First-principles data

When BaSrTi$_2$Se$_6$ (space group P4/mmm) is calculated with PBE, the density of states within about 0.2 eV of the Fermi level is 0.374 states/eV per atom.
We ran EAM (force field) on gamma-TiCu ((100) in-plane biaxial strain of +1%) and found that its energy relative to the unstrained cell is 0.411 meV/atom and its mean in-plane stress, positive in tension is 0.499 GPa.
When IrCuAl$_2$ (space group P6$_3$mc) is calculated with SevenNet-0 (machine-learned potential), the volume is 15 Å³ per atom.
We ran optB88-vdW on B1 InN and found that its volume is 13 Å³ per atom. When InN (P63mc) is measured, the volume is 15.39 Å³/atom (diffraction).
We ran PET-OMat-S (machine-learned potential) on zinc blende SiGe (remark: without LO-TO splitting) and found that its highest zone-center phonon frequency is 399 cm⁻¹. Measurements on Si0.5Ge0.5 (diamond-type random alloy, Fd-3m) find a highest zone-centre phonon of 490 cm⁻¹ (film, 300 K, Raman scattering).
When a sheet of In5GaSe6 is calculated with PBE+D3(BJ), the mean electron effective mass is 0.18 electron masses.
When In$_3$Ga$_2$P$_4$As (space group R3m) (uniaxial strain ε = +1.5% along [0001]) is calculated with PBE (remark: doubtful: the gap is so narrow that the bands may be inverted), the hole mass (harmonic mean over directions) is 0.061 m_e.
When rock salt SrS (space group Fm-3m) is calculated with LDA (remark: without LO-TO splitting), the highest zone-center phonon frequency is 194 cm⁻¹. Measurements on it find a zone-centre TO phonon of 194 cm⁻¹ (NaCl type).
When a 2D form of WMoS$_4$ is calculated with PBEsol, the ionization potential is 5.9 eV.
We ran PBE+D3(BJ) on AlBNAs (space group P-6m2) ((0001) in-plane biaxial strain of +0.5%) (remark: doubtful) and found that its hole mass (harmonic mean over directions) is 1.040 m_e.
We ran MACE-MPA-0 (machine-learned potential) on Eu$_3$Pt$_4$In$_4$ (space group I-43m) and found that its formation energy is -0.7 eV per atom.
We ran PET-OMat-S (machine-learned potential) on Ti3VSi8 (space group Cm) and found that its shear modulus (Hill average) is 90.67 GPa and its Young's modulus (Hill average) is 222.4 GPa.
When WGeO$_4$ (space group P4/mmm) is calculated with rev-vdW-DF2 (remark: without LO-TO splitting), the highest zone-center phonon frequency is 620 cm⁻¹.
We ran PBE0@PBE on Pb$_3$ZrO$_5$ (space group I4/mcm) (pressurized to 1.5 GPa) and found that its theoretical band gap is 3.2 eV.
We ran r2SCAN on AcN (space group P6$_3$mc) and found that its lowest optical phonon at the zone centre (negative if imaginary) is 64.71 cm⁻¹.
We ran WC on Cd$_2$Ru$_2$O$_7$ (space group Fd-3m) and found that its density of states within about 0.4 eV of the Fermi level is 0.664 states/eV per atom.
We ran PET-OMat-S (machine-learned potential) on Ag$_2$MnSn (space group Fm-3m) and found that its lowest optical phonon at the zone centre (negative if imaginary) is 95.25 cm⁻¹.
When Ti3P-type Ta$_3$Si (uniaxial strain ε = +0.8% along [001]) is calculated with r2SCAN, the volume is 17 Å³ per atom.
When Pd$_3$Cu (space group Cmmm) ((001) in-plane biaxial strain of +1.6%) is calculated with PBEsol, the volume is 14 Å³ per atom.
We ran vdW-DF-cx on Cu$_2$AsF (space group P-4m2) and found that its formation energy is -0.4 eV per atom.
When Y$_4$AsO$_4$Cl (space group P2/m) (uniaxial strain ε = +1% along [010]) is calculated with MACE-MPA-0+D3(BJ) (machine-learned potential), the volume is 17 Å³ per atom.
We ran PBE+D3(BJ) on WMoSSe$_3$ (space group P3m1) and found that its volume is 19 Å³ per atom.
We ran PBE on PbCd$_6$S$_7$ (space group R3m) and found that its lattice constant a is 4.218 Å, its lattice constant c is 74.53 Å, its density is 4.797 g/cm³ and its mean distance to the nearest neighbour is 2.588 Å.
When dhcp Al is calculated with r2SCAN (remark: doubtful), the mean Fermi velocity is 13.57 10⁵ m/s.
We ran PBEsol on rhombohedral perovskite LaGaO$_3$ ((0001) in-plane biaxial strain of +1.5%) (remark: without LO-TO splitting) and found that its highest zone-center phonon frequency is 665 cm⁻¹.
When a sheet of VSe2 (+1% uniaxial strain along a shortest lattice vector) is calculated with HSEsol (remark: not the ground state; doubtful), the net magnetic moment is 0.4 μB per atom.
When ThRu2Ge2 (space group I4/mmm) is calculated with r2SCAN (remark: without LO-TO splitting), the highest zone-center phonon frequency is 284 cm⁻¹.
When SrTiO$_3$ (space group Imma) ((001) in-plane biaxial strain of -0.8%) is calculated with rigid-ion Morse (force field) (remark: doubtful), the energy relative to the unstrained cell is 1.734 meV/atom and the mean in-plane stress, positive in tension is -2.916 GPa.
When HfSi$_2$O$_6$ (space group C222) (-2.4% biaxial strain in (100), no Poisson relaxation) is calculated with PBE (remark: doubtful), the hole mass (harmonic mean over directions) is 1.853 m_e and the energy relative to the unstrained cell is 14.22 meV/atom.
We ran HSE06@PBE on NaBiTe$_2$ (space group R-3m) and found that its theoretical smallest direct gap is 1.799 eV.
We ran r2SCAN on PbSn$_4$Te$_5$ (space group I4/mmm) ((100) in-plane biaxial strain of +2%) and found that its volume is 34 Å³ per atom.
When TaNbO$_4$ (space group Cmmm) (pressurized to 5 GPa) is calculated with PBEsol, the lattice constant a is 6.932 Å, the lattice constant b is 6.941 Å, the lattice constant c is 2.859 Å, the density is 8.157 g/cm³ and the mean distance to the nearest neighbour is 1.998 Å.